Ti2P (Pnma, orthorhombic); PBEsol; volume 14.3 Å³ per atom; vs experimental value: Ti2P (P-62m): volume 14.75 Å³/atom (diffraction)
CdZr2Mo (P4/mmm); PET-OMat-S (machine-learned potential); volume 20.6 Å³ per atom
LaRu2FeO6 (R3, rhombohedral); PBEsol (remark: doubtful); volume 11.3 Å³ per atom
Ag9Pd (P4/m, tetragonal); GFN1-xTB (tight binding); volume 18.6 Å³ per atom
V2C (vanadium hemicarbide) (P-3m1, trigonal); AM05; volume 10.6 Å³ per atom; vs experimental value: V2C (Pbcn): volume 10.99 Å³/atom (diffraction)
Au2Cu3NiIn2 (Amm2, orthorhombic); r²SCAN+rVV10; volume 15.0 Å³ per atom
Nb8CuNi3Ag12 (R-3m); BEEF-vdW (remark: doubtful); volume 17.3 Å³ per atom
V2Mo5 (C2/m, monoclinic); HSE06; volume 14.7 Å³ per atom